Calculated properties

crystal	space group	case	method	calculated energy band gap [eV]	experimental value
Pd₅TlAs	P4/mmm	+2% uniaxial deformation along [100], cell otherwise fixed	SCAN	0.0	-
polar orthorhombic ZrO₂	-	[001] axis strained uniaxially by +0.75%	GGA-PBE	3.8	unstrained ZrO2 (phase not stated): band gap 5.8 eV (indirect)
HfSeTe	-	2D sheet	HSE03	0.2	-
β-InSe	-	(0001) in-plane biaxial strain of -3%	HSE06@PBE	1.5	InSe (P63/mmc): band gap 1.34 eV (as the energy of the lowest free exciton, at 17 K, by optical absorption, on a single crystal)
BaCaZr₂O₆	P4/mmm	using the BaSrZr₂O₆ cell parameters	PBE0@PBE	5.8	-
MgZnO2	R-3m	-2% uniaxial strain along [0001]	HSEsol	4.1	MgZnO2 (alloy, P63mc): band gap 4.5 eV (film)
HfO2	P-3m1	-	HSE06	6.1	HfO2 (monoclinic, P21/c): band gap 5.8 eV
Sn₅GeSi₄	R3m	(112̄0) in-plane biaxial strain of +1%	GGA-PBEsol	0.0	-